First-principles data

Within DD-r²SCANH, Na3InI2Cl4 [P-1] (+1% biaxial strain in the (001) plane) is found to have a theoretical electronic band gap of 4.67 eV.

B5N3As2 [Amm2, No. 38] was studied in GGA-PBEsol, where its density of states within about 0.4 eV of the Fermi energy equals 0.128 states/eV per atom, its Hill shear modulus equals 58.74 GPa, its Hill-averaged Young's modulus equals 154.4 GPa, its max. Γ phonon freq. (computed cell) equals 1407 1/cm, its Voigt-Reuss-Hill Poisson ratio ν_VRH equals 0.315 and its polycrystalline longitudinal sound velocity equals 7.590 km/s.

Cd5S4Te [R3m, No. 160] was studied in PBE0, where its theoretical electronic band gap equals 1.29 eV. Measurements on CdS0.8Te0.2 (alloy) find an optical gap of 2.0 eV (film, direct allowed transition, Tauc plot).

orthorhombic nickel monogermanide was studied in GGA-PBEsol (remark: without LO-TO splitting), where its ω_max(Γ) equals 279 1/cm.

Si2CSn [Fmm2, No. 42] (under biaxial strain of +2.4% in the (001) plane) was studied in r²SCAN, where its a-axis length equals 3.765 angstrom, its unit-cell edge length b equals 9.166 angstrom, its c-axis lattice parameter equals 8.934 angstrom, its theoretical density equals 4.026 g/cm3, its average nearest-neighbor distance equals 2.013 angstrom and its smallest first-neighbour distance of silicon equals 1.934 angstrom.

Ba3Lu4O9 [R-3, No. 148] was studied in MACE-MPA-0 (machine-learned potential), where its Hill shear modulus equals 56.37 GPa, its Hill-averaged Young's modulus equals 144.8 GPa, its C11 equals 201.5 GPa, its C12 equals 81.45 GPa, its C13 equals 55.07 GPa and its C33 equals 219.0 GPa.

AlB3As4 [R3m, No. 160] (lattice fixed to that of AlB3P4) was studied in GGA-PBEsol, where its density of states within about 0.2 eV of the Fermi energy equals 0.144 states/eV per atom.

SrLiSF [P4/nmm, No. 129] was studied in PET-MAD-S 1.6 (machine-learned potential), where its ΔHf equals -2.81 eV per atom.

Zr2RuCo3 [R-3m, No. 166] was studied in HISS, where its bulk modulus equals 206 GPa.

Zn4S2SeTe [I-42m, No. 121] was studied in Stillinger-Weber (force field), where its bulk modulus equals 81 GPa.

TiPSe [Immm, No. 71] was studied in PET-OMat-S (machine-learned potential) (remark: without LO-TO splitting), where its ω_max(Γ) equals 340 1/cm.

Within PBEsol+D3(BJ), CdSnZn2Te4 [I-4, No. 82] (uniaxially strained by -0.75% along [001]) is found to have an atomic volume of 33.1 Å^3/atom.

ScRhAu2 [P4/mmm, No. 123] (uniaxially strained by -3% along [110]) was studied in r²SCAN, where its a-axis length equals 3.925 angstrom, its c-axis lattice parameter equals 4.261 angstrom, its theoretical density equals 13.72 g/cm3, its average nearest-neighbor distance equals 2.714 angstrom, its smallest first-neighbour distance of gold equals 2.714 angstrom and its largest Au–ligand distance in the first coordination shell equals 2.897 angstrom.

LiZrIrSi [F-43m, No. 216] was studied in GGA-PBEsol, where its lowest zone-center optical phonon frequency (negative if imaginary) equals 193.0 1/cm, its average ε∞ equals 16.55, its n∞ (orientational average) equals 4.069 and its birefringence (ne − no) equals 0.000.

Within r²SCAN, SrAl2P2 [R-3m, No. 166] is found to have an atomic volume of 22.8 Å^3/atom.

Within r²SCAN, L12 CrPd3 ([110], [001] shear strain component = +6.75%) (remark: not the ground state) is found to have an average nearest-neighbor distance of 2.686 angstrom, a smallest first-neighbour distance of chromium of 2.686 angstrom and a largest Cr–ligand distance in the first coordination shell of 2.818 angstrom.

Within SevenNet-0 (machine-learned potential), Pb5Se4Te [R-3m] (remark: without LO-TO splitting) is found to have an ω_max(Γ) of 136 1/cm.

Within HSE, MgTe [F-43m] (+2.4% uniaxial strain along [110]) is found to have a theoretical electronic band gap of 3.17 eV. In experiments on unstrained MgTe (F-43m), the band gap is 3.5 eV (quoted in the Experimental column of Table 1).

Mo8SiGe3 [P422, No. 89] was studied in PET-MAD-S 1.6 (machine-learned potential), where its ΔHf equals -0.06 eV per atom.

Within r²SCAN, Y10BC [C2/m, No. 12] is found to have a ΔHf of -0.09 eV per atom.

Ru3P2 [P-3m1, No. 164] was studied in MS0, where its ΔHf equals -0.39 eV per atom.

Ag [Fm-3m] (+3% biaxial strain in the (111) plane, other dimensions held) was studied in r²SCAN, where its density of states within about 0.2 eV of the Fermi energy equals 0.268 states/eV per atom, its ⟨vF⟩ equals 14.51 10⁵ m/s, its isotropically averaged Drude plasma energy equals 9.119 eV, its intraband plasma frequency ωp (E ∥ ab) equals 9.084 eV, its intraband plasma energy for polarisation parallel to the c axis equals 9.189 eV and its direction-averaged resistivity scaling figure of merit (ρ0λ) equals 8.815 10⁻¹⁶ Ω m². When unstrained Ag (Fm-3m) is measured, the plasma energy is 9.02 eV (Drude fit to optical data) and the plasma energy is 9.2 eV (Drude plasma energy).

Li2ZnSc2Se4S [Cm] was studied in PET-OMat-S+D3(BJ) (machine-learned potential), where its Hill shear modulus equals 8.42 GPa, its Hill-averaged Young's modulus equals 23.61 GPa, its max. Γ phonon freq. (computed cell) equals 387.0 1/cm, its Voigt-Reuss-Hill Poisson ratio ν_VRH equals 0.403, its polycrystalline longitudinal sound velocity equals 3.809 km/s and its transverse acoustic velocity vT in polycrystalline form equals 1.536 km/s.

Within r²SCAN, monoclinic wolframite scandium orthoniobate (uniaxially strained by +1% along [001]) is found to have a largest O–ligand distance in the first coordination shell of 2.190 angstrom and an average transverse strain of -0.300 %.

YAg2Ga2 [I4/mmm, No. 139] was studied in GGA-PBEsol, where its ΔHf equals -0.41 eV per atom.

AuGa7 [Fm-3m] was studied in r²SCAN, where its density of states within about 0.2 eV of the Fermi energy equals 0.314 states/eV per atom.

Within BEEF-vdW, MgRuCuSn [F-43m, No. 216] is found to have an atomic volume of 16.3 Å^3/atom.

Ru2AlNi [Pmm2, No. 25] was studied in r²SCAN, where its λe-ph equals 0.305 and its 300 K electron mean free path equals 6.671 nm.

In3Al2N3As2 [R3m, No. 160] (at p = 1.5 GPa) was studied in HSE, where its atomic volume equals 17.6 Å^3/atom.

ZrTe2S [P21/m, No. 11] was studied in r²SCAN+D3(BJ) (remark: without LO-TO splitting), where its ω_max(Γ) equals 323 1/cm.

C2H3AgClN [P21/m, No. 11] (at p = 3 GPa) was studied in evGW0@PBEsol, where its theoretical electronic band gap equals 5.34 eV.

Within HSE, Hf2MoN3 [Immm, No. 71] is found to have a lowest zone-center optical phonon frequency (negative if imaginary) of -127.8 1/cm.